Calculated properties

Within PBEsol+D3(BJ), a neutral Na vacancy defect (VNa) in trigonal Na2H (space group #164) (27-atom cell, H-rich growth conditions) (remark: doubtful: it includes the strain energy of another functional's geometry) is found to have a formation energy of 0.32 eV.
Within PBE, a (110) surface slab of AlCu (about 8 Å thick, with nickel in place of the outermost aluminum) is found to have a work function Φ of 4.59 eV.
hexagonal Mo3CrN4 (space group #187) was studied in MACE-MPA-0 (machine-learned potential), where its formation energy from the elements equals -0.41 eV/atom.
rhombohedral Bi2MnFeO6 (space group #146) was studied in PBEsol, where its lattice constant a equals 5.492 angstrom, its lattice constant c equals 13.42 angstrom, its density equals 8.880 g/cm^3, its mean nearest-neighbour distance equals 2.022 angstrom and its average distance from Bi to its 6 nearest neighbors equals 2.403 angstrom.
Within HSE06@PBE, tetragonal LiAlO2 (space group #92) is found to have a theoretical energy band gap of 6.32 eV.
orthorhombic Sc2AlN3(001) (space group #63) (film 6.5 angstroms in thickness) was studied in LDA, where its mean nearest-neighbour distance equals 2.058 angstrom, its separation of the film's two opposite outermost atomic planes equals 4.367 angstrom and its shortest interatomic distance equals 1.958 angstrom.
Within r2SCAN, Al at the Sn position (AlSn) (next to 4 Sn) in orthorhombic Sn2Si (space group #74) (site fraction 1/20) is found to have a ΔE_sub of 0.11 eV.
Within LDA, Cl substituting for Te (next to 3 Mo) in WMoTe4 (space group P-6m2) (1 in 16) (remark: doubtful: it includes the strain energy of another functional's geometry) is found to have a ΔE_sub of -0.28 eV.
CuPt-ordered In0.5Ga0.5P(11-20) (space group #160) (film 4.1 angstroms in thickness) was studied in PBEsol+D3(BJ), where its electron affinity (EA) equals 3.71 eV.
Within LDA, orthorhombic TiO2(010) (space group #62) (film 7.5 angstroms in thickness) is found to have a theoretical energy band gap of 3.28 eV. Measurements on bulk TiO2 (anatase, I41/amd) find a band gap of 3.14 eV (powder, single-beam photoacoustic spectroscopy).
Within r2SCAN, monoclinic Mo2Pt4NiSi5 (space group #6) is found to have a V/N of 14.7 Å³ per atom.
Within PET-OMat-S (machine-learned potential), trigonal SnSi2CGe2 (space group #156) is found to have a formation energy from the elements of 0.26 eV/atom.
Within PBEsol, orthorhombic VTaO4(100) (space group #65) (film 13.1 angstroms in thickness) is found to have a work function Φ of 4.41 eV.
A nanosheet of monoclinic ordered MoS0.5Se1.5 (space group #8) (2L) was studied in optB88-vdW, where its average electron effective mass equals 0.60 m₀.
wurtzite ZnSe(10-10) (film 6.9 angstroms in thickness) was studied in r2SCAN, where its theoretical energy band gap equals 2.37 eV. In experiments on bulk ZnSe (wurtzite, P63mc), the band gap is 2.83 eV.
Within PBEsol, cubic Pd2LiBi(110) (space group #225) (film 6.8 angstroms in thickness) is found to have a work function Φ of 4.12 eV.